DFT results

r2SCAN+D3(BJ) gives Hf2Zr2Se7Te (space group Cm) an atomic volume of 26.2 Å^3/atom. DFT (PBEsol) gives orthorhombic Cu1 Fe3 Ni7 Pt1 (space group Pmmm, No. 47) an a of 3.527 Å, a cell parameter along the b axis of 3.554 Å, a lattice constant c of 10.68 Å, a calculated density of 10.38 g/cm³ and an average nearest-neighbor distance of 2.463 Å. DFT (PBEsol) predicts that Ga5AlN4As2 (space group Cm) has a ΔE_f of -0.39 eV per atom. r2SCAN+D3(BJ) predicts that monoclinic Ge3 La3 Ru2 (space group C2/m, No. 12) has a ΔE_f of -0.68 eV per atom. DFT (r2SCAN) predicts that cubic Al1 O6 Sn2 Ta1 (space group Fm-3m, No. 225) has a calculated E_g of 2.24 eV. vdW-DF-cx predicts that ZnZrPd2 (space group P63/mmc) (on the lattice of MgZrPd2) has a DOS within ~0.2 eV of E_F of 0.593 states/eV per atom. DFT (PBEsol) gives RuCoAl2 (space group P4/mmm) (on the lattice of FeCoAl2) a DOS within ~0.2 eV of E_F of 0.585 states/eV per atom, an average band velocity magnitude at E_F of 4.265 10⁵ m/s and a highest spin magnetic moment among all atomic sites of 0.000 μB. DFT (LDA) predicts that rhombohedral Mo1 Nb1 S4 (space group R3m, No. 160) (under 3 GPa) (remark: doubtful: the average over energy may be far from the value at the Fermi level itself, and can even change the other way) has a DOS within ~0.2 eV of E_F of 0.430 states/eV per atom. rVV10+SOC gives MnB2 (space group P6/mmm) (-1.2% uniaxial strain along [0001]) a DOS within ~0.4 eV of E_F of 0.285 states/eV per atom, a highest spin magnetic moment among all atomic sites of 2.082 μB and a largest single-atom μ_orb (magnitude) of 0.008 μB. As measured, unstrained MnB2 (P6/mmm) has an ordered moment of 2.6 μB (for Mn, by neutron diffraction). rVV10 gives cubic Ru1 Y1 Zn4 (space group F-43m, No. 216) an atomic volume of 16.1 Å^3/atom. MACE-MPA-0 (machine-learned potential) predicts that Sc2SbS (space group R-3m) has a ΔE_f of -1.36 eV per atom. DFT (PBEsol) predicts that orthorhombic Mo2 Nb3 W3 (space group Cmm2, No. 35) (+1% uniaxial deformation along [100]) has an atomic volume of 16.3 Å^3/atom. rSCAN gives TaNbW2 (space group Pmmm) (-1.5% biaxial strain in the (001) plane) a DOS within ~0.2 eV of E_F of 0.656 states/eV per atom and an average band velocity magnitude at E_F of 7.142 10⁵ m/s. PET-MAD-S 1.6 (machine-learned potential) predicts that monoclinic As2 La4 Ta1 Te1 (space group P2/m, No. 10) has a ΔE_f of -0.87 eV per atom. rVV10 gives C2H6S2 (space group P212121) (+3% shear strain between [100] and [010]) (remark: doubtful: the result may have an error that comes from the set-up or the analysis) a m_e* of 1.53 m₀. DFT (PBEsol) predicts that Zr2N2O (space group I4/mmm) (+3% biaxial strain in the (100) plane) has a calculated lowest direct band-gap energy E_dir of 1.792 eV.